Computed values

When the (010) surface of MoGeSi (space group Fdd2) (d_slab = 6.6 Å) is calculated with r²SCAN+rVV10, the vacuum work function is 4.32 eV. We ran PBE on HfTiW2O8 (space group P1) and found that its average DOS within approximately ±0.4 eV of the Fermi level is 0.423 states/eV per atom. We ran PBE on a Zn(Ga) center (site 4 of 4) in AlGa4InSb6 (space group P3m1) (1/12 substitution) and found that its energy of substitution is 0.36 eV. We ran PBE on RuNi3GeSi (space group Pmn21) (remark: doubtful: it includes the strain energy of another functional's geometry) and found that its heat of formation is -0.34 eV atom⁻¹. We ran HSE06@PBE on the (11-20) surface of HgZnS2 (space group R3m) (4.0 Å film) and found that its calculated direct band gap is 2.884 eV. When the (11-20) surface of PTaC2 (space group R3m) (9.1 Å film) is calculated with r²SCAN+SOC (remark: doubtful: the cells may differ in a second way, such as a distortion that only some of them made, so their differences needn't come from the stated change), the average DOS within approximately ±0.2 eV of the Fermi level is 0.363 states/eV per atom. When an isolated sheet of zirconium nitride bromide (ZrNBr) (space group Pmmn) (1 monolayer) is calculated with HSE06@PBE, the calculated VBM–CBM gap is 3.15 eV. We ran PET-OMat-S (machine-learned potential) on the (110) surface of PdCo2 (space group I4/mmm) (d_slab = 3.7 Å) and found that its surface energy σ is 1.94 J/m². We ran SevenNet-0 (machine-learned potential) on HfMoN2 (space group P-6m2) and found that its heat of formation is -0.94 eV atom⁻¹. Measurements on SnCu3 (Pmmn) find a formation enthalpy of -32.8 kJ/mol (orthorhombic Cu3Ti type). We ran PBE on SnCu3 (space group Pmmn) and found that its heat of formation is 0.01 eV atom⁻¹. When a S(C) center in Hf5C2N3 (space group C2/m) (1/6 substitution) is calculated with rev-vdW-DF2, the average DOS within approximately ±0.4 eV of the Fermi level is 0.258 states/eV per atom. When the (010) surface of WGeSi (space group Cmmm) (4.0 Å film) is calculated with PBE, the vacuum work function is 4.46 eV. We ran PBE on the (001) surface of rock-salt barium monoxide (space group Fm-3m) (d_slab = 8.4 Å) (remark: doubtful: it includes the strain energy of another functional's geometry) and found that its surface energy σ is 0.32 J/m². We ran PBEsol on TlGaTeSe (space group Ima2) and found that its maximum phonon frequency at Γ (simulation cell) is 249.9 cm-1 and its formation energy referenced to the I4/mcm phases of TlGaTe2 and TlGaSe2 is 12.01 meV/atom. When a S(N) center (site 4 of 8) in ordered Ge1.5Si1.5N4 (space group Cc) (1/16 substitution) is calculated with PBE (remark: doubtful), the energy of substitution is 3.97 eV. When a neutral Sn-on-Ge antisite (next to 4 Si) in SnSi3Ge4 (space group Pmm2) (32-atom cell) is calculated with r²SCANh, the calculated largest energy gap near the Fermi level is 0.948 eV and the calculated energy of the lowest unoccupied state relative to the highest occupied state is 0.948 eV. We ran r²SCAN+D3(BJ) on BiSbSeTe2 (space group R3m) and found that its a is 4.249 Å, its c-axis lattice parameter is 30.57 Å, its theoretical density is 6.931 g cm⁻³, its mean distance to the closest neighbouring atom is 3.013 Å and its average interlayer spacing is 10.19 Å. Experiment gives bulk GaP0.6As0.4 (alloy, F-43m) a band gap of 2.1 eV (300 K). When the (100) surface of ordered GaP0.6As0.4 (space group I-4m2) (d_slab = 4.0 Å) is calculated with PBE, the calculated VBM–CBM gap is 1.74 eV. We ran PET-OMAD-S (machine-learned potential) on Sr2PH (space group P3m1) and found that its heat of formation is -0.81 eV atom⁻¹. We ran vdW-DF-cx on a Va(O)^× center (site 2 of 4) in W2ZnCdO8 (space group P2) (supercell size: 24 atoms, reference: pure elements) (remark: doubtful: it includes the strain energy of another functional's geometry) and found that its formation energy E_f is 5.08 eV. When Bi3SbTe6 (space group Pm) is calculated with PET-OMat-S+D3(BJ) (machine-learned potential), the volume per atom is 33.4 Å3/atom. When a sheet of CdCl2 (space group P-4m2) (1 layer) is calculated with r²SCAN+rVV10, the heat of formation is -1.21 eV atom⁻¹. Measurements on MgAl2O4 (Fd-3m) find a formation enthalpy of -553.1 kcal/mol, or -3.426 eV/atom (spinel, 298.15 K, equilibrium). When normal spinel magnesium aluminum oxide is calculated with MACE-MPA-0+D3(BJ) (machine-learned potential), the heat of formation is -3.21 eV atom⁻¹. When an isolated sheet of LiO4I (space group I41/a) (layer count 3) is calculated with PBE0@PBE, the ionization energy is 10.38 eV.